{"formula": "In", "sg": "R-3m", "xc": "DFT-r2SCAN", "average volume per atom [A^3/atom]": 27.1, "experiment": "In (I4/mmm): volume = 25.49 Å³/atom (diffraction)"}
{"formula": "LiZn2AlTe4", "sg": "I-42m", "xc": "r2SCAN+rVV10", "incompressibility [GPa]": 42}